First-principles data

| Crystal | Symmetry | Theory | C33 [GPa] | C44 [GPa] | Voigt-Reuss-Hill Poisson ratio ν_VRH | Polycrystalline longitudinal sound velocity [km s⁻¹] | Transverse acoustic velocity vT in polycrystalline form [km s⁻¹] | Debye temperature from elastic constants [K] | experiment |
|---|---|---|---|---|---|---|---|---|---|
| Cd2GeSe4 | I-42m | DFT-PBEsol | 38.30 | 20.71 | 0.301 | 2.966 | 1.581 | 174.1 | - |
| Ta4CoSi | P4/mcc | DFT-PBEsol | 411.8 | 133.5 | 0.261 | 5.266 | 2.994 | 397.0 | Debye temperature 346 K (polycrystal, calorimetric, heat capacity at 0.6-10 K) |
| CoRu2Sc3 | P4/mmm | DFT-PBEsol | 255.5 | 52.05 | 0.312 | 5.713 | 2.988 | 399.7 | - |
| TaYN2 | P63/mmc | DFT-PBEsol | 521.2 | 182.9 | 0.228 | 6.902 | 4.095 | 592.7 | - |